Calculated properties

HISS run on InGa6P3As4 (#1), neutral phosphorus antisite on the arsenic site (site 4 of 4), supercell size: 28 atoms finished: calculated largest energy gap near the Fermi level = 1.985 eV, calculated highest occupied to lowest unoccupied eigenvalue gap = 1.985 eV
HSE06 run on Cs3H2Br (#164), neutral native hydrogen interstitial, supercell size: 24 atoms finished: calculated largest energy gap near the Fermi level = 2.520 eV, calculated highest occupied to lowest unoccupied eigenvalue gap = 1.006 eV, net spin magnetic moment per cell = 1 μ_B, largest single-site spin moment (m_max) = 0.015 μ_B
HSE06+D3(BJ) run on ZrSnSe4 (Cmc21), Bi substituting for Zr, 1 in 6 finished: calculated largest energy gap near the Fermi level = 0.853 eV, calculated highest occupied to lowest unoccupied eigenvalue gap = 0.000 eV
r²SCAN run on Sn2STe (Pmc21) finished: calculated largest energy gap near the Fermi level = 0.513 eV, calculated highest occupied to lowest unoccupied eigenvalue gap = 0.513 eV
WC run on Ba2LaTaO6 (R-3), Pt substituting for Ta, 1 in 4 finished: calculated largest energy gap near the Fermi level = 2.639 eV, calculated highest occupied to lowest unoccupied eigenvalue gap = 0.000 eV
HSE06 run on LiO (#136) finished: calculated largest energy gap near the Fermi level = 5.533 eV, calculated highest occupied to lowest unoccupied eigenvalue gap = 5.533 eV [observed: LiO (P63/mmc): optical gap 3.0 eV (powder, 295 K, UV/Vis diffuse reflectance)]
HSEsol run on Cd2Hg2SSe3 (#6) finished: calculated largest energy gap near the Fermi level = 0.601 eV, calculated highest occupied to lowest unoccupied eigenvalue gap = 0.601 eV
r2SCAN+rVV10 run on Sn6SiO8 (#119), thallium dopant on a tin site, site fraction 1/12 finished: calculated largest energy gap near the Fermi level = 1.181 eV, calculated highest occupied to lowest unoccupied eigenvalue gap = 0.000 eV
MS-PBEl run on KZrSe2F (P21/m) finished: calculated largest energy gap near the Fermi level = 1.453 eV, calculated highest occupied to lowest unoccupied eigenvalue gap = 1.453 eV
HSE06 run on Ba2YbNbO6 (Fm-3m), N substituting for O, 1 in 18 (remark: 4f levels left out; 4f moments left out) finished: calculated largest energy gap near the Fermi level = 2.408 eV, calculated highest occupied to lowest unoccupied eigenvalue gap = 0.000 eV, net spin magnetic moment per cell = 1 μ_B, largest single-site spin moment (m_max) = 0.636 μ_B
HSE06 run on chalcopyrite AgGaSe2 finished: calculated largest energy gap near the Fermi level = 1.391 eV, calculated highest occupied to lowest unoccupied eigenvalue gap = 1.391 eV [observed: band gap 1.83 eV]
DD-RSH-CAM run on Ga3Se2S (#156) finished: calculated largest energy gap near the Fermi level = 2.188 eV, calculated highest occupied to lowest unoccupied eigenvalue gap = 2.188 eV
OFR2 run on Be2Cd2Zn3S7 (#8), gallium dopant on a zinc site (site 3 of 3), site fraction 1/6 finished: calculated largest energy gap near the Fermi level = 1.754 eV, calculated highest occupied to lowest unoccupied eigenvalue gap = 0.000 eV
HSE06 run on CaTiF6 (#225) finished: calculated largest energy gap near the Fermi level = 6.990 eV, calculated highest occupied to lowest unoccupied eigenvalue gap = 6.990 eV
HSE06 run on ZnAl2O4 spinel (#227), silver dopant on an aluminum site, 25% Ag substitution (remark: doubtful: a missing or small moment may come from starting with too little spin, or none) finished: calculated largest energy gap near the Fermi level = 2.715 eV, calculated highest occupied to lowest unoccupied eigenvalue gap = 0.000 eV
DD-RSH-CAM run on trirutile NiTa2O6 finished: calculated largest energy gap near the Fermi level = 5.106 eV, calculated highest occupied to lowest unoccupied eigenvalue gap = 5.106 eV, largest single-site spin moment (m_max) = 1.852 μ_B [observed: ordered moment 1.6 μB (for Ni, 1.5 K, neutron powder diffraction)]
HSE06 run on CsGdS2 (#194), phosphorus dopant on a sulfur site, site fraction 1/16 finished: calculated largest energy gap near the Fermi level = 1.678 eV, calculated highest occupied to lowest unoccupied eigenvalue gap = 0.000 eV, net spin magnetic moment per cell = 55 μ_B, largest single-site spin moment (m_max) = 6.863 μ_B
SCAN run on LiCoC4O4 (#215) finished: calculated largest energy gap near the Fermi level = 4.478 eV, calculated highest occupied to lowest unoccupied eigenvalue gap = 4.478 eV
PBEsol run on chalcopyrite AgAlSe2 (I-42d), Cd substituting for Ag, 1 in 10 finished: calculated largest energy gap near the Fermi level = 0.936 eV, calculated highest occupied to lowest unoccupied eigenvalue gap = 0.000 eV [observed: undoped AgAlSe2 (chalcopyrite, I-42d): band gap 2.55 eV]
HISS run on CuMoO4-III (#2) (remark: not the ground state) finished: calculated largest energy gap near the Fermi level = 3.383 eV, calculated highest occupied to lowest unoccupied eigenvalue gap = 3.383 eV, largest single-site spin moment (m_max) = 0.802 μ_B
PBEsol run on A-type Y2O3 (#164) finished: calculated largest energy gap near the Fermi level = 4.133 eV, calculated highest occupied to lowest unoccupied eigenvalue gap = 4.133 eV [observed: Y2O3 (bixbyite, Ia-3): band gap 5.5 eV]
HSE06 run on PbZnTe2, isolated sheet finished: calculated largest energy gap near the Fermi level = 1.879 eV, calculated highest occupied to lowest unoccupied eigenvalue gap = 1.879 eV
rVV10 run on Sr2SnI6 (#166) finished: calculated largest energy gap near the Fermi level = 1.823 eV, calculated highest occupied to lowest unoccupied eigenvalue gap = 1.823 eV
HSE06 run on RbK3Na2As2 (#156), neutral missing sodium atom (site 1 of 2), supercell size: 32 atoms finished: calculated largest energy gap near the Fermi level = 0.303 eV, calculated highest occupied to lowest unoccupied eigenvalue gap = 0.000 eV, net spin magnetic moment per cell = 1 μ_B, largest single-site spin moment (m_max) = 0.150 μ_B
DD-RSH-CAM run on InAl7PAs7 (Cm), neutral P-on-As antisite (site 4 of 5), 32-atom cell finished: calculated largest energy gap near the Fermi level = 2.113 eV, calculated highest occupied to lowest unoccupied eigenvalue gap = 2.113 eV
HSE06 run on RbTlIn2I4 (#10), neutral missing iodine atom (next to 3 In, 1 Rb and 2 Tl), supercell size: 32 atoms finished: calculated largest energy gap near the Fermi level = 1.594 eV, calculated highest occupied to lowest unoccupied eigenvalue gap = 0.734 eV, net spin magnetic moment per cell = 1 μ_B, largest single-site spin moment (m_max) = 0.148 μ_B
HSE06 run on stannite Cu2HgSiTe4 (I-42m) finished: calculated largest energy gap near the Fermi level = 0.893 eV, calculated highest occupied to lowest unoccupied eigenvalue gap = 0.893 eV
optB88-vdW run on Ba3As2P (P-62m), neutral H interstitial, 36-atom cell finished: calculated largest energy gap near the Fermi level = 0.367 eV, calculated highest occupied to lowest unoccupied eigenvalue gap = 0.000 eV
HSE06+D3(BJ) run on smirnite (Bi2TeO5) finished: calculated largest energy gap near the Fermi level = 3.193 eV, calculated highest occupied to lowest unoccupied eigenvalue gap = 3.193 eV [observed: band gap 3.21 eV]
r2SCAN+D3(BJ)-ATM run on Y3VO6 (R-3) finished: calculated largest energy gap near the Fermi level = 2.329 eV, calculated highest occupied to lowest unoccupied eigenvalue gap = 0.875 eV
HSE06 run on Ag2HgI4 (#111), gold dopant on a mercury site, site fraction 1/4 finished: calculated largest energy gap near the Fermi level = 1.818 eV, calculated highest occupied to lowest unoccupied eigenvalue gap = 0.000 eV [observed: Ag2HgI4 (I-4): band gap 2.45 eV (nanostructure, diffuse reflectance)]
HSE06 run on BeZnTe2 (#156), gallium dopant on a zinc site, site fraction 1/9 finished: calculated largest energy gap near the Fermi level = 1.626 eV, calculated highest occupied to lowest unoccupied eigenvalue gap = 0.000 eV